We ran DFT (PBE) on the (100) surface of alpha-cristobalite SiO2 (P41212) (5.1 Å film) and found that its E_surf is 0.6 J/m2. In experiments on SiO2 (phase not stated), the mean surface energy is 0.307 J/m² (silica). When TaNbWP3 (Amm2, #38) is calculated with SevenNet-0 (machine-learned potential), the formation energy per atom is -0.8 eV/atom. When HgAl2Te4 (C2, #5) is calculated with PBEsol+D3, the average volume per atom is 31 Å³ per atom. When a neutral indium-site vacancy (site 1 of 3) in In3GaO6 (R3, #146) (40-atom cell) is calculated with DFT (PBEsol), the mean radial shift ⟨Δr⟩ of the defect's first neighbours (negative if inward) is 0.153 angstrom and the maximum host-atom displacement Δr_max is 0.277 angstrom. We ran DFT (LDA) on the titanium orthosilicate(100) surface (Cmmm, #65) (9.4 Å film) and found that its E_vac − E_CBM is 7.2 eV. When a (110)-oriented film of CoGa (about 12 Å thick, with Ti for the outermost Ga) is calculated with DFT (PBEsol), the work function is 4.7 eV. We ran DFT (PBEsol) on the FeCo4(100) surface (C2/m, #12) (10.7 Å film) and found that its N(E) within ~0.2 eV of EF is 1.011 states/eV per atom, its spin polarization around the Fermi energy is -65.03 % and its largest on-site spin moment is 2.581 Bohr magnetons. We ran DFT (PBEsol) on a neutral W-on-Re antisite (next to 9 Re and 3 W) in WRe2 (P-3m1) (24-atom cell) and found that its N(E) within ~0.4 eV of EF is 0.845 states/eV per atom. When a two-dimensional structure of WMo2S6 (Cm, #8) (1 layer) is calculated with PBE+D3(BJ), the cleavage energy Ecl is 0.5 J/m2. We ran DFT (PBE) on the PbHfS3(010) surface (Pnma, #62) (3.8 Å film) and found that its E_surf is 0.3 J/m2. We ran DFT (PBEsol) on the nickel monosulfide(110) surface (Fm-3m, #225) (9.9 Å film) and found that its work function is 5.0 eV. We ran PET-OMat-S (machine-learned potential) on titanium replacing vanadium in rock-salt vanadium monocarbide (1 in 16) and found that its ΔE_sub is -0.8 eV. When a two-dimensional structure of boron nitride (P-6m2, #187) (2 layers) is calculated with DFT (LDA), the calculated bandgap is 4.3 eV. Experimentally, BN (P-6m2) has an optical gap of 6.15 eV (nanostructure, 1 layer, 4 K, deep-UV reflectance contrast). We ran DFT (PBE) on beta-zirconium monosilicide (Cmcm, #63) (remark: doubtful: it includes the strain energy of another functional's geometry) and found that its formation energy per atom is -0.9 eV/atom. In the lab, ZrSi (orthorhombic) shows a formation enthalpy of -35.4 kcal/mol. When Co substituting for Ni in Ni2B (I4/mcm) (25% Co) is calculated with DFT (PBEsol), the cell length a is 4.921 angstrom, the unit-cell edge length c is 4.185 angstrom, the average of the 15 shortest interatomic distances from the doping site is 2.437 angstrom and the volumetric strain based on volume per atom is -0.549 %. When the GaAlN2(010) surface (Cm, #8) (6.3 Å film) is calculated with PET-OMAD-S (machine-learned potential), the E_surf is 2.1 J/m2. When Bi5Si3 (Pm-3m, #221) is calculated with revPBE (remark: doubtful), the N(E) within ~0.4 eV of EF is 0.499 states/eV per atom. We ran Stillinger-Weber (force field) on Zn3Cd2S4Te (Imm2) and found that its average volume per atom is 23 Å³ per atom. We ran DFT (PBEsol) on bismuth replacing germanium in Ca4SiGe (P4/mmm, #123) (1 in 4) and found that its ΔE_sub is -0.6 eV. We ran rSCAN on a neutral arsenic-site vacancy (site 1 of 4) in GaAl5As6 (Pmm2, #25) (24-atom cell, from the pure elements) (remark: doubtful: it includes the strain energy of another functional's geometry) and found that its ΔEf is 4.5 eV. We ran PBE0@PBE on a two-dimensional structure of rhombohedral indium monoselenide (3 layers) and found that its E_vac − E_CBM is 4.2 eV. Experimentally, InSe (layered, R3m) has an electron affinity of 4.45 eV (few layers). We ran DFT (LDA) on the hcp metallic lead(10-10) surface (P63/mmc, #194) (14.9 Å film) and found that its calculated bandgap is 0.0 eV. In the lab, bulk Pb (Fm-3m) shows a band gap of 0 eV (a metal, no gap). When sphalerite-type cadmium selenide is calculated with PBEsol+D3(BJ), the calculated largest gap near EF is 0.630 eV and the calculated electronic gap between occupied and empty levels is 0.630 eV. In the lab, it shows a band gap of 1.7 eV (sphalerite, 300 K, direct). When niobium mononitride (I41md, #109) is calculated with DFT (r2SCAN), the cell length a is 2.905 angstrom, the unit-cell edge length c is 10.31 angstrom, the density ρ is 8.166 g cm⁻³, the avg. NN distance rNN is 2.219 angstrom and the minimum atomic pair distance r_min is 2.219 angstrom. Experiment gives NbN (cubic, Fm-3m) a density of 8310 kg/m³, or 8.31 g/cm³. We ran PBE+D3(BJ) on SnPtS3Se (Pm, #6) and found that its cell length a is 5.360 angstrom, its unit-cell parameter b is 3.682 angstrom and its unit-cell edge length c is 6.326 angstrom. We ran DFT (PBE) on Ga substituting for Si in zinc-blende SiGe (F-43m) (12.5% Ga) and found that its cell length a is 5.633 angstrom, its average of the 4 shortest interatomic distances from the doping site is 2.453 angstrom and its volumetric strain based on volume per atom is 1.109 %. When tin replacing indium in Pt2CuIn (P4/mmm, #123) (12.5% Sn) is calculated with DFT (PBE), the N(E) within ~0.4 eV of EF is 0.279 states/eV per atom. When Ti4Ru5Ni (P4/mmm, #123) is calculated with DFT (PBEsol), the cell length a is 3.053 angstrom and the unit-cell edge length c is 14.74 angstrom. We ran r²SCAN+rVV10 on a neutral W vacancy (next to 6 Te) in WSTe (P-6m2) (36-atom cell) (remark: doubtful) and found that its net spin magnetisation per cell is 0.345 Bohr magnetons and its largest on-site spin moment is 0.032 Bohr magnetons. We ran PBEsol+D3 on cadmium replacing indium in corundum-type indium(III) oxide (12.5% Cd) and found that its net spin magnetisation per cell is 1 Bohr magnetons and its largest on-site spin moment is 0.160 Bohr magnetons. We ran r²SCAN+rVV10 on indium replacing tin in PbCl2-type tin(II) chloride (1 in 8) and found that its calculated largest gap near EF is 1.606 eV and its calculated electronic gap between occupied and empty levels is 0.608 eV. Measurements on undoped SnCl2 (Pnma) find a band gap of 3.9 eV. We ran DFT (PBEsol) on the (001) surface of RuNiGeSi (P21) (4.6 Å film) and found that its E_surf is 2.2 J/m2.